According to BLYP+D3, CdZnSeTe [Pmm2] has a calculated smallest direct gap of 0.548 eV.

According to r2SCAN, PtSeTeZn [P4/mmm, No. 123] has a density of 9.530 g/cm³, a mean distance to the nearest neighbour of 2.728 Å, a lattice constant a of 3.862 Å, a lattice constant c of 5.456 Å and a mean distance from the Zn site to its 6 nearest neighbours of 2.730 Å.

At the LAK level, stannite-type copper cadmium tin selenide shows a calculated smallest direct gap of 0.201 eV. Measurements on it find a band gap of 0.98 eV.

At the LDA level, BaSrNb2O6 [P4/mmm] shows a density of states within about 0.2 eV of the Fermi level of 0.237 states/eV per atom.